DFT results

Formula; Symmetry; System; Theory; Remark; Result; observed
VFe₂Rh; I4/mmm; -; MACE-MPA-0 (machine-learned potential); -; "second-order elastic constant C44 102.9 GPa; νH 0.336; longitudinal acoustic velocity (polycrystalline average) 5.396 km s⁻¹; transverse wave speed cT in a polycrystalline solid 2.680 km s⁻¹; Debye temperature from elastic constants 383.6 K"; -
SrZrAg₂; P4/mmm; -; HSE06; -; "electronic density of states near the Fermi level (within about 0.2 eV) 0.932 states/eV per atom; Fermi-surface average of vF 3.266 10⁵ m/s"; -
PbSe; P4/nmm; -; HSE06; -; computed band gap 0.65 eV; PbSe (Fm-3m): band gap = 0.26 eV (295 K, optical absorption edge)
Ga3P2Sb; Cm; on the lattice of Ga3As2Sb; PBEsol; without LO-TO splitting; highest optical phonon frequency at Γ 328 cm^-1; Ga3P2Sb (alloy, F-43m): highest zone-centre phonon = 335 cm⁻¹ (film, Raman scattering)
RuPSe; P21/c; at 12 GPa; GLLB-SC; -; computed minimum direct energy gap 1.119 eV; -
Sn₂S₂SeTe; P3m1; same cell size and shape as Ti₂S₂SeTe; rVV10; without LO-TO splitting; highest optical phonon frequency at Γ 340 cm^-1; -
Cd₄Se₃O; P4̄3m; -; PBEsol; -; "transverse wave speed cT in a polycrystalline solid 1.512 km s⁻¹; Debye temperature from elastic constants 174.8 K"; -
BaO₃; Aea2; external pressure of 5 GPa; r2SCAN+D3(BJ); -; "lowest optical phonon frequency at Γ (imaginary shown as negative) -45.66 cm^-1; mean electronic dielectric constant ε∞ 3.132; orientationally averaged refractive index in the long-wavelength limit 1.770"; -